Computed values

At the PBEsol level, half-Heusler NiSbSc shows a volume per atom of 18.3 Å3/atom.
Experiment gives GeO2 (P42/mnm) a volume of 9.26 Å³/atom (diffraction). According to PBEsol, orthorhombic GeO2 in C2221 has a volume per atom of 16.4 Å3/atom.
At the PET-MAD-S 1.6 (machine-learned potential) level, ZrTiSiGe in P21/m shows a volume per atom of 16.9 Å3/atom.
At the PBEsol level, Li2In2Ta3NbN8 in C222 shows a volume per atom of 10.5 Å3/atom.
At the PBE level, L12 Al3Li shows a volume per atom of 16.3 Å3/atom.
Experiment gives AuSn4 (Aea2) a volume of 24.84 Å³/atom (diffraction). According to optB88-vdW, eta-AuSn4 in Ccce has a volume per atom of 27.9 Å3/atom.
At the LDA level, tetragonal ordered Hf0.5Ti0.5O2 in I41/amd shows a volume per atom of 11.7 Å3/atom.
According to Stillinger-Weber (force field), Zn3CdS3Se in Amm2 has a volume per atom of 21.8 Å3/atom.